First-principles data

Crystal  Space group  System  experiment  Method  Result
As3Ga2In2Sb  Pm  -  -  PBEsol  density 5.530 g/cm3; avg. NN distance rNN 2.520 angstrom; unit-cell parameter a 5.987 angstrom; b 4.233 angstrom; lattice parameter c 8.481 angstrom; lattice parameter β (conventional cell) 90.13 °
ordered Hf0.2Ti0.8Se2  P-3m1  (0001) biaxial strain, ε = -3.6%  -  r2SCAN  electronic DOS in a window of about ±0.4 eV centered on the Fermi energy 0.264 states/eV per atom
Co5Cu  P-3m1  -  -  MACE-MPA-0 (machine-learned potential)  bulk modulus B 190 GPa
Zn2SiO4  I-42d  -3% biaxial strain in the (001) plane, other dimensions held  -  SevenNet-0 (machine-learned potential)  E_strain 18.43 meV/atom; average in-plane stress (σxx + σyy)/2 (tensile > 0) -8.504 GPa
ReTe4W  P-6m2  at 1.5 GPa  -  r2SCAN+rVV10  volume 25.2 Å^3/atom
AgMo2Pt  Pmm2  [010] axis strained uniaxially by -3.6%  -  vdW-DF-cx  theoretical E_gap 0.00 eV
Li3PO4  Pnma  -3% biaxial strain in the (001) plane, other dimensions held  unstrained Li3PO4 (Pnma): optical gap = 8.37 eV (single crystal, 78 K, optical absorption edge at K = 100 cm-1)  HSE06@PBE  theoretical minimum direct band gap 8.136 eV
AsMoPW  Pmm2  [010] axis strained uniaxially by +1.5%  -  PBE  unit-cell parameter a 3.271 angstrom; b 13.38 angstrom; lattice parameter c 5.676 angstrom; density 10.31 g/cm3; avg. NN distance rNN 2.505 angstrom; minimum distance from W to its nearest neighbors 2.465 angstrom